Q: What does DFT (r2SCAN) give for Ge₄Sn₂SiC (Pm)?
A: The volume is 22.0 Å³ per atom.

In experiments on BeO (P63mc) at ambient pressure, the band gap is 10.4 eV.
Task: estimate the PBE0 result for BeO (Pm3̄n) (at a pressure of 5 GPa).
Answer: computed smallest direct gap 7.924 eV

When unstrained Ta (Im-3m) is measured, the density is 16.68 g/cm³ (298 K, from structural data). When unstrained Ta (cubic, Im-3m) is measured, a = 3.306 Å (powder).
Q: What does DFT (r2SCAN) give for Ta (Im-3m) (-1.2% uniaxial strain along [111])?
A: The lattice constant a is 3.304 Å, the density is 16.67 g/cm³, the mean distance to the nearest neighbour is 2.830 Å, the shortest distance from Ta to its first shell of neighbours is 2.830 Å, the longest distance from Ta to its first shell of neighbours is 2.871 Å and the mean transverse strain is 0.437 %.

In experiments on Al3Ti (I4/mmm), the formation enthalpy is -35 kcal/mol, or -0.379 eV/atom (298 K).
Q: What does LAK give for L12 Al₃Ti?
A: The formation energy is -0.41 eV per atom.

Q: What does rigid-ion Morse (force field) give for ringwoodite (Mg₂SiO₄) (-3.6% isotropic strain within the (001) plane)?
A: The energy relative to the unstrained cell is 28.70 meV/atom and the mean in-plane stress, positive in tension is -14.19 GPa.

Task: estimate the DFT-PBEsol result for Cd₂SSe (R3m) (-3% isotropic strain within the (0001) plane).
Answer: energy relative to the unstrained cell 13.98 meV/atom and mean in-plane stress, positive in tension -2.816 GPa

Q: What does DFT-PBEsol give for IrZn₅Ti₂ (I4/mmm) (remark: doubtful: the cell and its end members may not have kept one structure)?
A: The energy of mixing from TiIr3 and TiZn3 in the Pm-3m structure is 29.32 meV/atom.

Q: What does hybrid DFT (HSE06) give for Hf₃SrBaSe₈ (Cm) (in the unit cell of BaSrHf₃S₈)?
A: The mean distance to the nearest neighbour is 2.641 Å and the mean distance from the Se site to its first shell of neighbours is 2.641 Å.

In experiments on SbSBr (Pnma), the volume is 26.01 Å³/atom (diffraction).
Task: estimate the HSE06+D3 result for SbSBr (C2/m).
Answer: volume 27.9 Å³ per atom

Task: estimate the hybrid DFT (HSE06) result for CdCu₂SiS₂Se₂ (Fmm2).
Answer: computed band gap 1.89 eV

When unstrained HfO2 (monoclinic, P21/c) is measured, the smallest direct gap is 5.61 eV (powder, 300 K, diffuse reflectance).
Q: What does PBE0 give for anatase HfO₂ (-1% strain applied along the [001] axis)?
A: The computed smallest direct gap is 7.080 eV.

Task: estimate the TASK result for In2GaSbAs2 (I-4m2).
Answer: hole mass (harmonic mean over directions) 0.061 m_e

Task: estimate the DFT (LDA) result for NiNb₄ (Fmmm).
Answer: density of states within about 0.2 eV of the Fermi level 1.013 states/eV per atom

Task: estimate the DFT (r2SCAN) result for NiTaSi (F4̄3m) (-2% isotropic strain within the (001) plane).
Answer: lowest optical phonon at the zone centre (negative if imaginary) 232.2 cm⁻¹

Measurements on CdP2 (P43212) find a band gap of 2.02 eV (single crystal, 293 K).
Q: What does HLE17 give for α-CdP₂?
A: The computed smallest direct gap is 2.329 eV.

Task: estimate the DFT-PBEsol result for V5Ga (Cmmm).
Answer: elastic Debye temperature 423.7 K

In the lab, unstrained PtS2 (P-3m1) shows a band gap of 0.95 eV.
Q: What does SCAN+rVV10 give for 1T-PtS₂ (+1.5% isotropic strain within the (101̄0) plane)?
A: The computed band gap is 1.01 eV.

Task: estimate the PET-OMat-S (machine-learned potential) result for SnNiLa₂ (R3m).
Answer: lowest optical phonon at the zone centre (negative if imaginary) 83.12 cm⁻¹

Q: What does DFT-PBEsol give for InAgSe₂ (R3̄m) (-1.5% strain applied along the [11̄00] axis)?
A: The lowest optical phonon at the zone centre (negative if imaginary) is 49.70 cm⁻¹.

Q: What does DFT-PBEsol give for Al₂Pt₂CaMg (P3̄m1)?
A: The density of states within about 0.2 eV of the Fermi level is 0.400 states/eV per atom, the shear modulus (Hill average) is 38.03 GPa, the Young's modulus (Hill average) is 98.34 GPa, the elastic constant C11 is 183.8 GPa, the elastic constant C12 is 82.64 GPa and the elastic constant C13 is 50.27 GPa.

Q: What does DFT-PBEsol give for antiperovskite AlLa₃C?
A: The density of states within about 0.4 eV of the Fermi level is 0.817 states/eV per atom and the highest zone-centre vibration of the computed cell is 391.5 cm⁻¹.

Q: What does DFT (r2SCAN) give for Hf₂TiCN₂ (I4mm)?
A: The density of states within about 0.2 eV of the Fermi level is 0.313 states/eV per atom, the Drude plasma energy (mean over directions) is 5.923 eV, the Drude plasma energy (in the basal plane) is 6.434 eV, the Drude plasma energy (along c) is 4.737 eV, the resistivity times mean free path, ρλ (mean over directions) is 10.09 10⁻¹⁶ Ω m² and the resistivity times mean free path, ρλ (in the basal plane) is 8.755 10⁻¹⁶ Ω m².

Q: What does DFT (LDA) give for Pt₂Ti₃Si (P4/mmm) (in the unit cell of Ti₃Pt₂Ga)?
A: The density of states within about 0.2 eV of the Fermi level is 0.935 states/eV per atom.

Task: estimate the hybrid DFT (HSE06) result for Au₂La₂Mg₂Si₃Ge (C2).
Answer: volume 20.2 Å³ per atom